Computed values

In6W4Se17 (P312, trigonal) was studied in DFT (r2SCAN), where its mean atomic volume equals 25.3 Å³ per atom.
Within DFT (r2SCAN), ScMoGe (P-62m, hexagonal) is found to have a mean atomic volume of 17.5 Å³ per atom.
Within r²SCAN+rVV10, Rh2SbTe (P-6m2) is found to have a mean atomic volume of 19.3 Å³ per atom.
Within r²SCAN+rVV10, rock-salt burnt lime (Fm-3m, cubic) is found to have a mean atomic volume of 13.6 Å³ per atom. Experimentally, it has a volume of 13.97 Å³/atom (293 K, diffraction).